Computed values

Calculations on scheelite hafnium germanate with HSE06 yield an a-axis lattice constant of 4.837 Å, a c of 10.45 Å and a density of 8.559 g/cm³. Experimentally, it has a = 4.849 Å (scheelite, X-ray diffraction).
With mBJ, we obtain for Al2Ti2O7 [C2/m] a directionally averaged hole effective mass (harmonic mean) of 1.721 m_e.
With r²SCAN, we obtain for LaFe2Ga [P6_3/mmc] (non-spin-polarized) a theoretical band gap E_g of 0.00 eV.
With PBEsol, we obtain for Pt2SnGeSe2 [P2_1] (biaxial ε_∥ = -4.5%, (001) plane) a strain-induced change in total energy of 73.03 meV atom⁻¹ and a mean in-plane stress σ_∥ (positive = tensile) of -13.96 GPa.
With PBEsol, we obtain for TiAl2 [Pmmn] (biaxial ε_∥ = -1.5%, (001) plane) a density of states within about 0.2 eV of the Fermi energy of 0.730 states/eV per atom, a strain-induced change in total energy of 4.806 meV atom⁻¹ and a mean in-plane stress σ_∥ (positive = tensile) of -2.942 GPa.
With rSCAN, we obtain for Hf6GaN [R-3] a density of states within about 0.2 eV of the Fermi energy of 0.689 states/eV per atom.
Calculations on Zr4B2SbS [P-6m2] with SevenNet-l3i5 (machine-learned potential) yield a mean atomic volume of 17.8 Å³/atom.
With OFR2, we obtain for ZrAg3 [P4/nmm] (remark: doubtful: it includes the strain energy of another functional's geometry) an enthalpy of formation of -0.02 eV per atom.
With HLE17, we obtain for Sr2LaRuO6 [P-1] (with the lattice vectors of Ba2LaRuO6) a highest spin moment of any atom of 2.181 μ_B.
With Stillinger-Weber (force field), we obtain for Cd3HgS4 [R3m] (+3% biaxial strain in the (11-20) plane) a mean atomic volume of 25.9 Å³/atom.
Calculations on LiCrO2 (lithium chromium oxide) [C2/m] with HSE06 yield a net spin moment of 0.00 Bohr magnetons per atom.
Calculations on TaAu6Ni [P4/mmm] with PET-OMat-S (machine-learned potential) yield an enthalpy of formation of 0.13 eV per atom.
With HSE06, we obtain for VIrCoGe [P4mm] (remark: doubtful: the cell is unstable against strain in DFT) a c11 of 223.0 GPa, a c12 of 303.3 GPa, a c13 of 146.1 GPa, a c33 of 468.0 GPa and a c44 of 49.51 GPa.
With PBEsol, we obtain for MgCd3Se3Te [Amm2] (with the lattice vectors of MgZn3Se3Te) (remark: doubtful: a control may not isolate what it is meant to, or may not be quite as described) a theoretical smallest valence-to-conduction band gap at the same k-point of 0.724 eV.
With BEEF-vdW, we obtain for MgHg5S6 [C222] an arithmetic mean of the Voigt and Reuss shear moduli of 14.30 GPa, a Hill-averaged Young's modulus of 38.90 GPa, a polycrystalline Poisson's ratio ν (Hill average) of 0.360, a polycrystalline P-wave velocity of 3.231 km/s, a polycrystalline transverse sound velocity of 1.512 km/s and a Debye temperature from elastic wave velocities of 169.0 K.
Calculations on NpRu2Si2 [I4/mmm] with LDA yield a density of states within about 0.2 eV of the Fermi energy of 2.287 states/eV per atom, a spin polarisation of the electronic states near the Fermi level of 75.15 % and a highest spin moment of any atom of 3.278 μ_B. As measured, it has an ordered moment of 1.5 μB (for Np).
Calculations on C6H4Br2O2S [Pc] (biaxial ε_∥ = -2%, (001) plane) with DD-r2SCANH yield a theoretical smallest valence-to-conduction band gap at the same k-point of 5.547 eV.
Calculations on CdZn4S2Se3 [R3m] with M05 yield a theoretical smallest valence-to-conduction band gap at the same k-point of 3.319 eV.
Calculations on PtS (platinum(II) sulfide) [P4_2/m] (biaxial ε_∥ = +2%, (100) plane) with CAM-B3LYP yield a theoretical smallest valence-to-conduction band gap at the same k-point of 4.013 eV. In the lab, unstrained PtS (tetragonal, B17, P42/mmc) shows an optical gap of 0.8 eV (polycrystal).
Calculations on CrIrTe [Cmcm] (at a pressure of 2 GPa) with rVV10 yield a reflectance R at λ = 589 nm of 58.50 %, a n at 589 nm of 4.777, a k (589 nm) of 3.559, a n at 193 nm of 1.451 and a k (193 nm) of 2.022.
Calculations on CsClF2 [P63/mmc] with SOGGA11-X yield a theoretical smallest valence-to-conduction band gap at the same k-point of 8.012 eV.
Calculations on MgSb4O8 [P-1] with TM (remark: doubtful: it includes the strain energy of another functional's geometry) yield an enthalpy of formation of -1.54 eV per atom.
With r²SCAN, we obtain for LiAgHgSnS3Te [Cm] a mean atomic volume of 26.2 Å³/atom.
Calculations on YMnCoGe2 [I-4m2] with PET-OMat-S (machine-learned potential) yield a bulk modulus K of 110 GPa.